Computed values

LiCoF4 (P21/c), +1% uniaxial strain along [100]
functional: RPBE
remark: not the ground state
net magnetic moment: 0.7 μB/atom

Fe4Co3Ni (P4/mmm, No. 123), +1.12% shear deformation between [100] and [001]
functional: PBEsol
mean distance to the nearest neighbour: 2.413 Å
shortest distance from Co to its first shell of neighbours: 2.406 Å
longest distance from Co to its first shell of neighbours: 2.440 Å

RuNiCl6, free-standing 2D crystal
functional: PBEsol
lattice constant a: 5.880 Å
mean distance to the nearest neighbour: 2.277 Å
height between the outermost atoms: 2.530 Å
shortest distance from Cl to its first shell of neighbours: 2.271 Å
longest distance from Cl to its first shell of neighbours: 2.315 Å

3R-ScCuO2
functional: PBEsol
remark: without LO-TO splitting
highest zone-center phonon frequency: 693 cm-1

w-boron nitride (P6_3mc, No. 186), +1.5% (0001) biaxial strain, out-of-plane dimension fixed
functional: HSE06@PBE
computed smallest direct gap: 9.647 eV
experiment: BN (hexagonal (h-BN), P63/mmc): smallest direct gap 6.45 eV (film, doped, 300 K, photocurrent excitation spectroscopy)

tungsten diphosphide (C2/m, No. 12)
functional: PBEsol
formation energy: -0.5 eV/atom

MgZn5O6 (Cm, No. 8), -3.6% (001) biaxial strain, out-of-plane dimension fixed
functional: rigid-ion Morse (force field)
energy relative to the unstrained cell: 35.63 meV/atom
mean in-plane stress, positive in tension: -14.78 GPa

Ta2W2Mo3 (C2/m, No. 12), (001)-plane biaxial strain: -0.8%
functional: r²SCAN
density of states within about 0.2 eV of the Fermi level: 0.419 states/eV per atom
energy relative to the unstrained cell: 2.638 meV/atom
mean in-plane stress, positive in tension: -2.929 GPa

SnMgO2 (P4mm, No. 99)
functional: r2SCAN+rVV10
density: 4.189 g/cm³
mean distance to the nearest neighbour: 2.036 Å
lattice constant a: 3.812 Å
lattice constant c: 4.775 Å
mean distance from the Mg site to its 4 nearest neighbours: 1.987 Å

ordered Ta0.2Nb0.8C (R-3m, No. 166)
functional: PET-OMat-S (machine-learned potential)
bulk modulus: 290 GPa

AlBPSb (R3m, No. 160), same cell size and shape as GaBPSb
functional: PBE
remark: without LO-TO splitting
highest zone-center phonon frequency: 670 cm-1

Ge3Si11 (Imm2, No. 44)
functional: PBEsol
longest distance from Ge to its first shell of neighbours: 2.391 Å

hafnium dioxide (P4_2/nmc, No. 137), +2% uniaxial deformation along [001], cell otherwise fixed
functional: PBE0@PBE
computed smallest direct gap: 7.276 eV
experiment: unstrained HfO2 (phase not stated): smallest direct gap 5.9 eV

Ga4Al2P3As3 (Cm)
functional: GFN1-xTB (tight binding)
lowest optical phonon at the zone centre (negative if imaginary): 56.53 cm⁻¹

GePb3 (P-4m2, No. 115)
functional: PET-MAD-S 1.6 (machine-learned potential)
shear modulus (Hill average): 14.36 GPa
Young's modulus (Hill average): 38.21 GPa
elastic constant C11: 57.76 GPa
elastic constant C12: 23.79 GPa
elastic constant C13: 30.81 GPa
elastic constant C33: 50.69 GPa

ordered Ba0.5Sr0.5H2 (P4/mmm, No. 123)
functional: LDA
bulk modulus: 37 GPa